Formula & Space group & System & Functional & Remark & Result & observed \\
\hline
Ni7Pd & Fm-3m & - & EAM (force field) & - & bulk modulus 176 GPa & - \\
2H-WSe2 & - & - & r2SCAN+rVV10 & - & calculated smallest direct gap 1.598 eV & smallest direct gap = 1.69 eV (as the energy of the A exciton, extrapolated to 0 K, by reflectance contrast spectroscopy, on a flake 20 nm thick) \\
HfTi2MoN4 & P3m1 & pressurized to 6 GPa & PBEsol & - & volume 9.7 Å³/atom & - \\
C & Fd-3m & - & Tersoff (force field) & - & shear modulus (Hill average) 571.7 GPa; Young's modulus (Hill average) 1202 GPa; energy relative to the R-3 structure -1251 meV/atom; Poisson's ratio (Hill average) 0.051; Vickers hardness (empirical estimate) 86.33 GPa; longitudinal speed of sound in a polycrystal 18.53 km/s & shear modulus = 532.6 GPa (diamond, single crystal, GHz-ultrasonic interferometry), Young's modulus = 1200 GPa (diamond, 298 K), Poisson's ratio = 0.07 (diamond, 298 K), Vickers hardness = 68.65 GPa (diamond), longitudinal speed of sound = 18000 m/s (diamond) \\
BaSrZrTiO6 & I-4 & - & SevenNet-0+D3(BJ) (machine-learned potential) & - & volume 13.5 Å³/atom & - \\
Ba2ZrHfO6 & P4/mmm & pressurized to 8 GPa & PBEsol & - & lattice constant a 5.817 Å; lattice constant c 4.112 Å; density 7.642 g/cm³; mean distance to the nearest neighbour 2.222 Å; mean distance from the Hf site to its 6 nearest neighbours 2.050 Å & - \\
Ti2TaWAl8 & Imm2 & +1.5% [100] uniaxial strain & PBEsol & - & lattice constant a 3.943 Å; lattice constant b 7.840 Å; lattice constant c 12.06 Å; density 6.025 g/cm³; mean distance to the nearest neighbour 2.682 Å; shortest distance from Ta to its first shell of neighbours 2.702 Å & - \\
CuAl3 & Pm-3m & - & PBE & doubtful: it includes the strain energy of another functional's geometry & energy relative to the P-3m1 structure -11.10 meV/atom & - \\
anatase-type SnO2 & - & +3% [001] uniaxial strain & PBE+D3 & - & calculated band gap 1.40 eV & unstrained SnO2 (P42/mnm): band gap = 3.5 eV (approximate) \\
CdPTe3 & C2/m & -0.75% uniaxial strain along [100] & PBE+D3(BJ) & - & longest distance from Cd to its first shell of neighbours 3.014 Å & - \\
NiAl & P2_13 & at the lattice parameters of PtAl & PBE & - & mean distance to the nearest neighbour 2.541 Å; mean distance from the Ni site to its 7 nearest neighbours 2.636 Å & - \\
WReO6 & P4/mmm & +2% [001] uniaxial strain & AM05 & - & density of states within about 0.2 eV of the Fermi level 0.166 states/eV per atom; energy relative to the unstrained cell 10.53 meV/atom; uniaxial stress, positive in tension 11.95 GPa & - \\
Mg4Cl5F3 & P-43m & - & PET-MAD-S 1.6 (machine-learned potential) & - & formation energy -2.30 eV/atom & - \\
ZrTiSn2S8 & - & sheet & HSE06 & - & calculated smallest direct gap 0.982 eV & - \\
HfZrSe4 & P-4m2 & - & PBE & doubtful: the gap is so narrow that the bands may be inverted & electron effective mass 0.45 m_e & - \\
InScAl2N4 & P3m1 & - & PET-MAD-S 1.6 (machine-learned potential) & - & formation energy -1.23 eV/atom & - \\
CuHg4P3 & P-6m2 & pressurized to 1 GPa & PBEsol & - & lattice constant a 4.582 Å; lattice constant c 8.803 Å; density 9.948 g/cm³; mean distance to the nearest neighbour 2.593 Å; mean distance from the Hg site to its first shell of neighbours 2.838 Å & - \\
Ga5AlP6 & P3m1 & +0.5% (0001) biaxial strain & GFN1-xTB (tight binding) & - & energy relative to the unstrained cell 0.545 meV/atom; mean in-plane stress, positive in tension 0.764 GPa & - \\
HfZrSeS3O2 & - & 2D form, -1% in-plane biaxial strain & PBEsol & doubtful & ionization potential 5.04 eV & - \\
YInGa2N4 & P2/m & at the lattice parameters of YInAl2N4 & HSE06@PBE & - & calculated band gap 1.67 eV & - \\
CrMoN2 & P-3m1 & - & PBE & doubtful & lattice constant a 2.797 Å; lattice constant c 5.399 Å; density 7.989 g/cm³; mean distance to the nearest neighbour 2.075 Å; shortest distance from N to its first shell of neighbours 2.043 Å; longest distance from N to its first shell of neighbours 2.168 Å & - \\
La2CrAlO6 & R-3 & - & PET-OMat-S (machine-learned potential) & - & volume 11.7 Å³/atom & - \\
MgSiN2 & P3m1 & - & PBE & - & volume 11.1 Å³/atom & - \\
cubic ZrO2 & Fm-3m & pressurized to 4 GPa & PBEsol & - & lattice constant a 5.028 Å; density 6.439 g/cm³; mean distance to the nearest neighbour 2.177 Å; shortest distance from Zr to its first shell of neighbours 2.177 Å; longest distance from Zr to its first shell of neighbours 2.177 Å; change in volume -1.506 % & ZrO2 (cubic, Fm-3m) at ambient pressure: a = 5.11 Å, density = 5.89 g/cm³ (single crystal, synthetic gem cubic zirconia) \\
cubic GeTe & - & - & WC & - & formation energy -0.09 eV/atom & GeTe (R3m): formation enthalpy = -7.8 kcal/mol (298 K) \\
La2MoO6 & P-31m & - & HSE06@PBE & - & calculated band gap 3.45 eV & La2MoO6 (I-42m): band gap = 3.65 eV (powder, absorption edge from reflection spectrum) \\
Ga4AlN5 & I-4m2 & +0.75% (100) biaxial strain & GFN1-xTB (tight binding) & - & volume 12.9 Å³/atom & - \\
Cs3BrI2 & P4/mmm & - & LDA & doubtful: it includes the strain energy of another functional's geometry & formation energy -1.92 eV/atom & - \\
wurtzite GaP & - & under uniaxial strain of +2.4% in the [11-20] direction, other dimensions fixed & PBEsol & - & electron effective mass 0.17 m_e & GaP (F-43m): electron mass = 0.25 m_e (n-type, cyclotron mass, B along [100], pulsed-field cyclotron resonance) \\
PtCo2Ni & P3m1 & -1.6% uniaxial strain along [1-100] & PBE & - & density of states within about 0.2 eV of the Fermi level 0.852 states/eV per atom; mean Fermi velocity 3.646 10⁵ m/s; spin polarisation near the Fermi level -59.70 %; largest spin moment on one atom 1.810 μB & - \\
RuPtNi2Al8 & C2 & - & PET-OMAD-S (machine-learned potential) & - & volume 14.9 Å³/atom & - \\
FeMo2 & P-3m1 & P-3m1 ordered phase, 67% dissimilar pairs & vdW-DF-cx & - & density of states within about 0.4 eV of the Fermi level 0.955 states/eV per atom; spin polarisation near the Fermi level 23.80 %; largest spin moment on one atom 1.992 μB & - \\